First-principles data

- Ga4PN3 (P-43m), S substituting for P, 1 in 4: PBEsol (remark: doubtful) substitutional energy -1.09 eV
- TaNO (C2/m), (100) surface, 18.6 Å film: PW91 ionization potential (IP) 6.88 eV
- Al5In4Ni6 (R3): PBE volumetric mass density 6.616 g cm⁻³, mean NN distance 2.493 Å, lattice parameter a 7.282 Å, unit cell dimension c 15.52 Å, mean interatomic distance between indium and its 6 nearest neighbouring atoms 2.667 Å, mean interatomic distance between aluminum and its 6 nearest neighbouring atoms 2.592 Å
- ordered ZnSe0.5S0.5 (P3m1), (11-20) facet, 3.9 Å film: PBE0+D3(BJ)-ATM computed minimum direct band gap 4.709 eV
- Y2O3 (yttrium(III) oxide) (Pbcn): PET-MAD-S 1.6 (machine-learned potential) mean atomic volume 14.1 Å³ per atom; vs measured: Y2O3 (Ia-3): volume 14.87 Å³/atom (diffraction)
- MnSe (manganese(II) selenide) (R-3m), point defect Ga_Mn, 1 in 14: PBEsol lattice parameter a 3.743 Å, unit cell dimension c 9.214 Å, average distance from the dopant site to its 6 nearest neighbors 2.692 Å, volume change per atom 0.353 %
- ordered PbS0.5Se0.5 (P4mm), (110) facet, 15.3 Å film: PBE surface energy γ 0.19 J/m^2
- ordered CdI1.5Cl0.5 (R-3m), 2D sheet, 1 layer: optB86b-vdW ionization potential (IP) 6.43 eV
- ordered Hf0.2Zr0.8Se2 (R-3m), neutral point defect V_Se (site 5 of 5), 45-atom cell: r2SCAN DOS within ~0.4 eV of E_F 0.314 states/eV per atom
- LiZnP (lithium zinc phosphide), film, in (110) orientation,, about 8 Å thick: r2SCAN CBM depth below vacuum 2.57 eV
- AlHfZr (Ima2), point defect W_Zr, 25% W: LDA DOS within ~0.4 eV of E_F 0.774 states/eV per atom
- BaIn2O5Sr (Cc), neutral point defect Ba_Sr, 36-atom cell, from the pure elements: r2SCAN (remark: doubtful: it includes the strain energy of another functional's geometry) formation energy 0.19 eV
- BiSSbTe2 (R3m), 2D sheet, 1 layer: optB86b-vdW computed minimum direct band gap 1.216 eV
- Ge2N4Si (R3m), point defect Cr_Ge (4-fold site), 1 in 8: LDA total magnetic moment per cell 2 μB, max. atomic spin moment m_s 1.721 μB
- columbite titania, (001) facet, 7.3 Å film: PBEsol computed energy gap 2.19 eV; vs measured: TiO2 (Pbcn): band gap 3.18 eV (powder, nanostructure, valence-loss EELS and UV-VIS diffuse reflectance)
- Ba2O9SrTi3 (P4mm): PBE lattice parameter a 3.970 Å, unit cell dimension c 12.41 Å
- Cu2GaO4Sc (P-3m1), neutral point defect Li_i, 32-atom cell: PBE largest displacement of a host atom 0.339 Å
- HfSnS4 (Pc): PBEsol transverse sound velocity v_t of the polycrystalline aggregate 2.607 km/s, θ_D from elastic constants 319.9 K
- AuBe5-type Ni5Zr (F-43m), neutral point defect Ni_Zr, 24-atom cell: r2SCAN+rVV10 total magnetic moment per cell 9.685 μB, max. atomic spin moment m_s 0.940 μB
- FeMoSi2 (P21): PBEsol DOS within ~0.2 eV of E_F 0.780 states/eV per atom, spin polarization near the Fermi level 3.54 %, max. atomic spin moment m_s 0.267 μB
- tetragonal tungsten disilicide (I4/mmm), (001) facet, 11.8 Å film: PET-OMat-S (machine-learned potential) surface energy γ 2.27 J/m^2
- Mg3CdO4 (P-43m): PBEsol mean atomic volume 12.9 Å³ per atom
- ordered Sn0.2Si0.1Ge0.7 (Cm): r2SCAN heat of formation 0.05 eV atom⁻¹
- CoHfNiSi2 (C2/m): optB86b-vdW DOS within ~0.4 eV of E_F 0.626 states/eV per atom
- NaBiS2 (sodium bismuth sulfide) (R-3m), (11-20) facet, 6.0 Å film: HSE06@PBE ionization potential (IP) 4.84 eV
- Al3Co (Pm-3m): LDA mean atomic volume 13.0 Å³ per atom
- AlGaIn4N6 (Cm): PBE0@PBE computed energy gap 2.25 eV
- Co2Si2TaTi (Pmn21), (100) facet, 7.3 Å film: PBE WF 4.52 eV
- ordered W0.6Mo0.4Si2 (C2/m), (100) facet, 8.3 Å film: rVV10 (remark: doubtful: it includes the strain energy of another functional's geometry) surface energy γ 2.50 J/m^2
- GeSi3Sn2 (P3m1), neutral point defect V_Ge, 24-atom cell: PBEsol (remark: doubtful) DOS within ~0.4 eV of E_F 0.294 states/eV per atom
- ordered Sc0.75In0.25N (I4/mmm), (100) facet, 6.8 Å film: PBEsol ionization potential (IP) 4.03 eV
- ordered In0.5Ga0.5Sb (Pmn21), (100) facet, 8.9 Å film: HSE06+D3(BJ) CBM depth below vacuum 3.60 eV